Computed values

DFT (PBEsol) run on BaAu3Si (space group R3m), (11-20) surface, 16.9 Å film (remark: doubtful: the cells may differ in a second way, such as a distortion that only some of them made, so their differences needn't come from the stated change) finished: γ_surf = 0.90 J m-2
HSE06 hybrid DFT run on S4SiTl4 (space group Cc, monoclinic), cadmium atom occupying a thallium lattice site (site 1 of 4), 12.5% Cd-doped finished: calculated maximum gap around the Fermi energy = 1.250 eV, calculated highest occupied to lowest unoccupied eigenvalue gap = 0.000 eV; vs observed: undoped S4SiTl4 (phase not stated): band gap = 2.2 eV
HSE06 hybrid DFT run on Ge7Si6Sn3 (space group Cm, monoclinic), phosphorus atom occupying a germanium lattice site (site 2 of 7), site fraction 1/14 (remark: doubtful) finished: substitution energy E_sub = 0.44 eV
PET-OMat-S (machine-learned potential) run on In7P6As (space group R3m), Pb substituting for In (site 2 of 7), 1 in 21 finished: substitution energy E_sub = 1.21 eV
HSE06 hybrid DFT run on GeRuTi (space group Pnma, orthorhombic), neutral vacant ruthenium site, cell size N_atoms = 24 finished: density of states within about 0.4 eV of the Fermi energy = 0.293 states/eV per atom
mBEEF run on S2Se2UZr (space group Pmn2_1, orthorhombic) finished: net magnetic moment μ = 0.33 Bohr magnetons per atom
DFT (PBEsol) run on Y2Cu2Ga (space group Cmmm), (110) surface, 11.6 Å film finished: γ_surf = 1.48 J m-2
PBEsol+DMFT run on Fe3Co2Pt4 (space group C2/m) finished: largest long-lived d-shell local moment in the paramagnetic state = 2.593 μ_B, max. d-shell μ_inst = 2.821 μ_B
r2SCAN meta-GGA run on HfNiGe2 (space group P4/nmm), neutral Ge interstitial, 32-atom cell, from the pure elements finished: ΔE_f = 3.26 eV
PET-MAD-S 1.6 (machine-learned potential) run on MgZr3Pt2PdAl2 (space group Cm), neutral Mg-on-Pt antisite, 27-atom cell, from the pure elements finished: ΔE_f = 3.26 eV
HSE06 hybrid DFT run on Co2Ni2Si3Ge5 (space group Cm), neutral Ge vacancy (next to 2 Co, 2 Ge, 2 Ni and 5 Si), 36-atom cell, from the pure elements (remark: doubtful: it includes the strain energy of another functional's geometry) finished: ΔE_f = 1.45 eV
HSE06 hybrid DFT run on O12V6W (space group R-3, rhombohedral), neutral oxygen interstitial, cell size N_atoms = 38 finished: net spin magnetisation per cell = 22 μ_B, maximum local spin moment = 1.643 μ_B
DFT (PBEsol) run on Ba3O8Sn2Sr (space group Cm, monoclinic) finished: effective mass of electrons = 0.38 mₑ
HSE12 run on hafnium disulfide (space group R-3m, rhombohedral) finished: calculated band gap E_g = 2.22 eV; vs observed: HfS2 (P-3m1): band gap = 1.96 eV (n-type)
HSE06 hybrid DFT run on Pd3As (space group P1), neutral As-on-Pd antisite (14-fold site), 32-atom cell, Pd-rich (remark: doubtful: it includes the strain energy of another functional's geometry) finished: ΔE_f = 3.66 eV
rev-vdW-DF2 run on AsCs2Li4Sb (space group Pmm2, orthorhombic), lead atom occupying a lithium lattice site (next to 1 As, 3 Li and 2 Sb), site fraction 1/16 (remark: doubtful) finished: net spin magnetisation per cell = 0.223 μ_B, maximum local spin moment = 0.027 μ_B
r2SCAN+SOC run on In2PdZr (space group Cmcm, orthorhombic), (001) slab, 3.5 Å thick layer finished: workfunction = 4.13 eV
PET-MAD-S 1.6 (machine-learned potential) run on IrRu (space group Cm, monoclinic), neutral iridium-on-ruthenium antisite (site 4 of 5), 30-atom simulation cell, Ir-rich chemical potentials finished: ΔE_f = -0.05 eV
DD-r2SCANH run on La2Sn2O7 (space group Fd-3m), Cr substituting for Sn, 1 in 8 finished: calculated maximum gap around the Fermi energy = 3.644 eV, calculated highest occupied to lowest unoccupied eigenvalue gap = 3.644 eV, net spin magnetisation per cell = 2 μ_B, maximum local spin moment = 1.881 μ_B; vs observed: undoped La2Sn2O7 (cubic, Fd-3m): optical gap = 3.93 eV (hydrothermal powder, 13 nm crystallites, from absorption edge, UV-vis diffuse reflectance)
PET-MAD-S 1.6 (machine-learned potential) run on Ru3Ti4W (space group P4/mmm, tetragonal), (110) slab, 4.3 Å thick layer finished: γ_surf = 2.61 J m-2
MACE-MPA-0 (machine-learned potential) run on TaVW4 (space group P4/mmm, tetragonal) finished: second-order elastic constant C44 = 83.19 GPa, polycrystalline Poisson's ratio ν (Hill average) = 0.349, v_L (polycrystal) = 5.274 km/s, transverse elastic wave velocity in the polycrystal = 2.539 km/s, Debye temperature (elastic) = 337.0 K
r2SCAN meta-GGA run on GaInS2 (space group C2/c, monoclinic), (100) slab, 11.7 Å thick layer finished: γ_surf = 0.09 J m-2
vdW-DF2 run on Al7As5Sb2 (space group R3m, rhombohedral), neutral vacant arsenic site (site 3 of 5), supercell size: 42 atoms, reference: pure elements (remark: doubtful: it includes the strain energy of another functional's geometry) finished: ΔE_f = 3.52 eV
SevenNet-l3i5 (machine-learned potential) run on InSbSn2 (space group I-42d, tetragonal) finished: average volume per atom = 38.1 Å^3/atom
HSEsol run on Zn3SSeTe (space group Imm2), (100) surface, 4.0 Å film (remark: doubtful: it includes the strain energy of another functional's geometry) finished: γ_surf = 0.32 J m-2
vdW-DF3-opt1 run on Bi2Ni (space group Pa-3, cubic) finished: density of states within about 0.4 eV of the Fermi energy = 0.572 states/eV per atom
rev-vdW-DF2 run on 1T-hafnium ditelluride, tin atom occupying a tellurium lattice site, site fraction 1/18 finished: density of states within about 0.4 eV of the Fermi energy = 0.375 states/eV per atom
vdW-DF-cx run on Ga2InN3Ti9 (space group P-3m1, trigonal) (remark: doubtful: it includes the strain energy of another functional's geometry) finished: mixing enthalpy with respect to Pm-3m Ti3InN and Pm-3m Ti3GaN = 3.607 meV per atom
OFR2 run on NpS2 (space group P4/nmm, tetragonal), antimony atom occupying a sulfur lattice site (5-fold site), 12.5% Sb-doped finished: density of states within about 0.4 eV of the Fermi energy = 1.150 states/eV per atom, spin polarisation of the electronic states near the Fermi level = 69.15 %, net spin magnetisation per cell = 11.74 μ_B, maximum local spin moment = 3.246 μ_B
DFT (PBEsol) run on ZnO (space group I4/m) finished: average volume per atom = 14.0 Å^3/atom; vs observed: ZnO (P63mc): volume = 11.90 Å³/atom (293 K, diffraction)
r2SCAN meta-GGA run on YGeBi (space group Cmcm) finished: average volume per atom = 25.7 Å^3/atom
TM run on B4CrTa (space group P6/mmm, hexagonal) finished: net magnetic moment μ = 0.33 Bohr magnetons per atom